First-principles data

crystal, symmetry, system, functional, result, experiment
21H-SiC, P3m1, "+3% biaxial strain in the (0001) plane, other dimensions held", DD-RSH-CAM, calculated Eg (direct) 3.896 eV, "unstrained SiC (3C, F-43m): smallest direct gap 6.0 eV (298 K)"
Zn₆MgSe₅Te₂, #160, ε_biax = +1.6% in the (0001) plane, DFT (r2SCAN), calculated Eg (direct) 0.852 eV, -
nitronium nitrate (N2O5), P63/mmc, at 2 GPa, rev-vdW-DF2, calculated Eg (direct) 1.244 eV, -
Sn₇S₃SeTe₃, #160, -, hybrid DFT (HSE06), calculated Eg (direct) 0.355 eV, -
Rb2Cu2STe, Amm2, -, DD-RSH-CAM, calculated Eg (direct) 3.506 eV, -
CIN, #129, -, HSE06+D3, calculated Eg (direct) 5.745 eV, -
Ba2SnTe3, C2/c, at 1.5 GPa, hybrid DFT (HSE06), calculated Eg (direct) 2.160 eV, -
LaOH, R-3m, -, DFT (r2SCAN), calculated Eg (direct) 3.983 eV, -
RbNa5As2, P3m1, -, r2SCAN0, calculated Eg (direct) 1.378 eV, -
C₁₀H₈BCl₂N₂, #2, at a pressure of 1 GPa, HSE06+D3, calculated Eg (direct) 0.449 eV, -
Cs2La2TeSe3, P3m1, "+3% biaxial strain in the (11-20) plane, other dimensions held", DFT (r2SCAN), calculated Eg (direct) 2.428 eV, -
SiSe₂, #14, -, PBE0-1/3, calculated Eg (direct) 4.536 eV, -
HfH2Se2, C2/m, -, HSE06+D3(BJ), calculated Eg (direct) 2.310 eV, -
C₂H₆Br₅SeTa, #36, at a pressure of 4 GPa, SCAN+rVV10, calculated Eg (direct) 2.022 eV, -
Mg₃S₂Se, #160, -, HSE12s, calculated Eg (direct) 3.883 eV; harmonic mean of the directional hole effective masses 0.690 m0, -
Sr₂SH₂, #164, -, vdW-DF-cx, calculated Eg (direct) 3.111 eV, -
SnBi₂TeSe₄, #1, -, OFR2, calculated Eg (direct) 0.904 eV, -
delafossite GaCuO₂, #166, uniaxial strain ε = -0.75% along [112̄0], DFT (r2SCAN), calculated Eg (direct) 2.144 eV, "unstrained GaCuO2 (Pna21): band gap 1.47 eV (powder, diffuse reflectance absorption edge)"
Ga₃In₅Se₇S, #156, at a pressure of 1 GPa, HSE06+D3, calculated Eg (direct) 1.286 eV, -
C₁₇H₂₂B₁₀, #2, at a pressure of 1.5 GPa, rVV10, calculated Eg (direct) 1.901 eV, -
Mo₂W₂Se₃Te₅, #8, at a pressure of 8 GPa, B3PW91, calculated Eg (direct) 1.786 eV, -
GeBi₂Sb₂Se₇, #156, -, SCAN, calculated Eg (direct) 0.342 eV, -
Ga3AlPAs3, Pmm2, -3% uniaxial strain along [100], SCAN, calculated Eg (direct) 1.221 eV, -
C14H14N4O6, P-1, -1.2% uniaxial strain along [010], HSE06+D3, "calculated Eg (direct) 3.621 eV; energy difference ΔE with respect to the unstrained lattice 0.109 meV per atom; σ (uniaxial, tension positive) -0.217 GPa", -